r2SCAN gives Sr2HfZn (space group Cmcm, #63) a cell volume per atom of 38.6 Å³/atom.
r2SCAN+rVV10 gives In3AsS6 (space group P-1, #2) a cell volume per atom of 22.2 Å³/atom.
r2SCAN gives Th4NiBC2 (space group Amm2, #38) a cell volume per atom of 19.7 Å³/atom.
r2SCAN+rVV10 predicts that Sr3PtTe4 (space group C2/m) has a cell volume per atom of 33.8 Å³/atom.
r2SCAN predicts that AcNi2Ge (space group R-3m, #166) has a cell volume per atom of 19.1 Å³/atom.
r2SCAN predicts that AlSi6 (space group Cmmm) has a cell volume per atom of 19.6 Å³/atom.
r2SCAN gives CrPdGe (space group P-62m, #189) a cell volume per atom of 15.5 Å³/atom.
r2SCAN predicts that Ba4CoS5 (space group Pnma, #62) has a cell volume per atom of 29.2 Å³/atom.
r2SCAN+rVV10 gives BaV2S5 (space group Pmmn) a cell volume per atom of 22.4 Å³/atom.
HSEsol gives K2ZnSb2Te5 (space group P21/m, #11) a cell volume per atom of 33.7 Å³/atom.
r2SCAN gives HfMnB4 (space group P6/mmm) a cell volume per atom of 8.9 Å³/atom.
r2SCAN predicts that ordered Rb0.75Li0.25O2 (space group I4/mmm, #139) has a cell volume per atom of 17.4 Å³/atom.
r2SCAN predicts that CaSc2Si2 (space group Pmmn, #59) has a cell volume per atom of 22.9 Å³/atom.
r2SCAN+U gives Cd3Fe9O16 (space group Cc, #9) a cell volume per atom of 11.6 Å³/atom.
r2SCAN predicts that Cu2TiO5 (space group Pnnm, #58) has a cell volume per atom of 11.6 Å³/atom.
r2SCAN+rVV10 gives MgHg4Zn3S8 (space group P-4) a cell volume per atom of 22.6 Å³/atom.
r2SCAN gives Li9Ca2MgOF13 (space group I4/mmm, #139) a cell volume per atom of 9.5 Å³/atom.
r2SCAN+U predicts that Li2FeO3 (space group P21/c, #14) has a cell volume per atom of 8.4 Å³/atom.
r2SCAN gives Ti2GeO2 (space group Immm, #71) a cell volume per atom of 12.5 Å³/atom.
r2SCAN+U predicts that SrLa2CoO6 (space group P2/m, #10) has a cell volume per atom of 15.1 Å³/atom.
r2SCAN predicts that LiBe2BO4 (space group I-42m) has a cell volume per atom of 6.9 Å³/atom.
r2SCAN+rVV10 predicts that Bi2SiSe5 (space group P21/c, #14) has a cell volume per atom of 29.0 Å³/atom.
r2SCAN+rVV10 predicts that CdBr2Cl3 (space group P-1) has a cell volume per atom of 28.2 Å³/atom.
r2SCAN gives SrO2 (space group C2, #5) a cell volume per atom of 15.3 Å³/atom. Experiment gives SrO2 (I4/mmm) a volume of 13.76 Å³/atom (diffraction).
r2SCAN gives ordered Sc0.6In0.4N (space group R-3m, #166) a cell volume per atom of 12.0 Å³/atom.
r2SCAN+rVV10 gives Ni2GaAlS5 (space group R3m, #160) a cell volume per atom of 18.1 Å³/atom.
PBEsol gives VCu (space group P21/m, #11) a cell volume per atom of 12.1 Å³/atom.
r2SCAN+rVV10 predicts that GaCl2F (space group P-1, #2) has a cell volume per atom of 21.3 Å³/atom.
r2SCAN+rVV10 gives Cu3PdSbSe5 (space group P1) a cell volume per atom of 22.3 Å³/atom.
r2SCAN gives RuNb2O5 (space group P-1, #2) a cell volume per atom of 14.0 Å³/atom.
r2SCAN gives AuGe2BO6 (space group C2, #5) a cell volume per atom of 13.2 Å³/atom.
r2SCAN+U gives Ni2IrO5 (space group C2/c) a cell volume per atom of 9.8 Å³/atom.